* BeNaP (P$\bar{6}$m2, No. 187): r2SCAN energy of formation -0.6 eV per atom
* Ti$_{3}$C$_{2}$N (P$\bar{3}$m1, No. 164), +0.8% uniaxial strain along [1-100]: SevenNet-l3i5 (machine-learned potential) (remark: without LO-TO splitting) top optical phonon 660 cm⁻¹
* RhMg$_{2}$ (I4/mcm, No. 140): TPSS energy of formation -0.3 eV per atom
* TiMo3Si2C6 (P3m1): PBEsol volume 12 Å³ per atom
* ordered Al$_{0.75}$In$_{0.25}$Te (I$\bar{4}$2m, No. 121): LDA volume 27 Å³ per atom
* Al$_{5}$N$_{2}$As$_{3}$ (I$\bar{4}$m2, No. 119), on the lattice of Ga5N2As3: r²SCAN-L calculated smallest direct gap 1.284 eV
* GeSiO4 (Cmmm), -1% biaxial strain in the (001) plane: r2SCAN lowest optical phonon at the zone centre (negative if imaginary) 192.7 cm⁻¹, mean lattice thermal conductivity at 300 K 61.05 W/(m K), mean lattice thermal conductivity at 300 K with a single isotope of each element 64.50 W/(m K)
* Ti3Pt (Pm-3n), +4.5% shear strain between [001] and [110]: r2SCAN (remark: without LO-TO splitting) top optical phonon 311 cm⁻¹
* Sn$_{2}$Si$_{3}$C$_{3}$ (Pm, No. 6), +1% biaxial strain in the (100) plane: HSE06 volume 15 Å³ per atom
* CoIrMoW (Pmmm, No. 47), on the lattice of WMoIrPt: r2SCAN net moment 0.2 μB per atom
* Ba2SbNbO6 (C2/m): r²SCAN+D3(BJ)-ATM energy of formation -2.7 eV per atom
* GaGeSb (P-3m1): LDA energy of formation 0.0 eV per atom
* SrCuAgGeSSe3 (P1, no. 1): PBEsol energy of formation -0.7 eV per atom
* PbHgMg$_{2}$ (Fm$\bar{3}$m, No. 225): PBEsol energy of formation -0.2 eV per atom
* lithium gallium disulfide (I$\bar{4}$2d, No. 122), on the lattice of LiAlS2: LDA calculated band gap 3.0 eV [lab value: unstrained LiGaS2 (Pna21): band gap = 3.93 eV (300 K, optical absorption)]
* In$_{2}$Cu$_{3}$Ge (P6/mmm, No. 191): OFR2 density of states within about 0.2 eV of the Fermi level 0.374 states/eV per atom
* Mn$_{3}$Nb$_{2}$Ti (P4/mmm, No. 123): PBEsol density of states within about 0.2 eV of the Fermi level 0.724 states/eV per atom, spin polarisation near the Fermi level -11.49 %, shear modulus (Hill average) 87.73 GPa, Young's modulus (Hill average) 232.5 GPa, elastic constant C11 419.4 GPa, elastic constant C12 124.4 GPa
* SrTeF6 (C2/m): PET-MAD-S 1.6 (machine-learned potential) lowest optical phonon at the zone centre (negative if imaginary) -63.55 cm⁻¹
* CuZr$_{2}$Hf (P4/mmm, No. 123): LDA calculated band gap 0.0 eV
* CoZr$_{5}$ (P4/mmm, No. 123), +4.5% shear strain between [100] and [001]: PBEsol+DMFT largest lasting moment of a d shell in the paramagnet 0.424 μB, largest instantaneous moment of a d shell 1.488 μB, mass enhancement of the quasiparticles 1.177
* scandium orthovanadate (Cmcm, No. 63): PET-MAD-S 1.6+D3(BJ) (machine-learned potential) lowest optical phonon at the zone centre (negative if imaginary) 134.7 cm⁻¹
* NaRhF6 (R-3, No. 148): PBEsol+SOC density of states within about 0.2 eV of the Fermi level 0.785 states/eV per atom, largest spin moment on one atom 1.146 μB, largest orbital moment on one atom, in size 0.280 μB
* MgCdHgTe3 (P-4m2): PBEsol bulk modulus 40 GPa
* Al$_{2}$GaInSb$_{4}$ (P$\bar{4}$2m, No. 111): PET-OMat-S+D3(BJ) (machine-learned potential) bulk modulus 48 GPa
* KCdClBr2 (P21/m): WC energy of formation -1.5 eV per atom
* Bi$_{2}$Sr$_{2}$O$_{7}$ (Imma, No. 74), -0.8% uniaxial strain along [001]: HSE06 lowest optical phonon at the zone centre (negative if imaginary) 56.97 cm⁻¹
* cuprous aluminum tetrabromide (I$\bar{4}$, No. 82): r2SCAN shear modulus (Hill average) 7.53 GPa, Young's modulus (Hill average) 18.28 GPa, elastic constant C11 16.69 GPa, elastic constant C12 2.76 GPa, elastic constant C13 10.48 GPa
* NiRh$_{2}$Sc (P4/mmm, No. 123): HSE06 elastic Debye temperature 424.0 K
* Cs2RbAgF4 (Immm): r2SCAN (remark: doubtful: the cell and its end members may not have kept one structure) energy of mixing from Cs3AgF4 and Rb3AgF4 in the Immm structure 18.35 meV/atom
* BaAu2InS4 (I222): WC calculated band gap 0.0 eV
* M'-yttrium orthotantalate, -1% biaxial strain in the (010) plane: DD-PBE0 calculated band gap 6.3 eV [lab value: YTaO4 (P2/c): optical gap = 5.1 eV (at an unstated temperature, from absorption and luminescence, on a powder)]
* InMn$_{2}$Hf$_{3}$ (Cmmm, No. 65): PBEsol+DMFT largest lasting moment of a d shell in the paramagnet 0.522 μB, largest instantaneous moment of a d shell 1.944 μB, mass enhancement of the quasiparticles 1.450